Simulation summary

Q: What does r²SCAN+D3(BJ) give for triclinic C₃H₆Cl₆Si₃ (P1̄) (under 1 GPa)?
A: The lowest optical phonon frequency at Γ (imaginary shown as negative) is 48.15 1/cm.

Task: estimate the vdW-DF result for cubic Sr₆Ga₂O (Fm3̄m).
Answer: mean atomic volume 33.3 Å^3/atom

Task: estimate the MACE-MPA-0+D3(BJ) (machine-learned potential) result for monoclinic C₂H₆Hg₂O₆S₂ (C2/c) (under 4.5 GPa).
Answer: lowest optical phonon frequency at Γ (imaginary shown as negative) 31.73 1/cm

Q: What does PET-MAD-S 1.6+D3(BJ) (machine-learned potential) give for C4H5BrClN3 (P-1)?
A: The mean atomic volume is 11.7 Å^3/atom.
In the lab, it shows a volume of 11.97 Å³/atom (158 K, diffraction).

Task: estimate the DFT (r2SCAN) result for gamma-Ba₄Ta₂O₉ (P6₃/m) (under 8 GPa).
Answer: hole eff. mass (directional harmonic avg.) 2.269 m0

Q: What does rev-vdW-DF2 give for monoclinic VReSe₃Te (Pm)?
A: The mean atomic volume is 21.4 Å^3/atom.

Q: What does PET-MAD-S 1.6 (machine-learned potential) give for tetragonal YPd₂Sn₂ (I4/mmm)?
A: The C44 is 16.28 GPa, the Hill-averaged Poisson ratio is 0.421, the speed of sound (longitudinal, polycrystalline) is 3.764 km/s, the polycrystalline transverse sound velocity is 1.387 km/s and the ΘD (elastic) is 167.7 K.

Task: estimate the DFT (LDA) result for orthorhombic GaInB₆N₈ (Pmm2) (under 1 GPa).
Answer: theoretical band-gap energy 0.65 eV

Q: What does DFT (r2SCAN) give for rhombohedral TiVO₃ (R3c)?
A: The largest local spin magnetic moment μ_spin is 2.300 μB.

Q: What does DFT (r2SCAN) give for monoclinic InGa₄N₅ (Cm) (under 6 GPa)?
A: The maximum first-shell bond length around gallium is 1.952 Å and the relative change in volume ΔV/V0 is -3.046 %.

Q: What does SCAN+rVV10 give for monoclinic Hf₂InTe₄ (P2/m) (ε_[010] = +1%, uniaxial)?
A: The N(E) within ~0.2 eV of EF is 0.401 states/eV per atom.

Task: estimate the r²SCAN+D3(BJ) result for rhombohedral FeCl₂F₆ (R3̄) (under 6 GPa).
Answer: unit cell dimension a 6.799 Å, c 8.418 Å, theoretical density 3.559 g/cm^3, average distance from each atom to its closest neighbor 1.781 Å, shortest Cl nearest-neighbour distance 1.882 Å and maximum first-shell bond length around chlorine 1.882 Å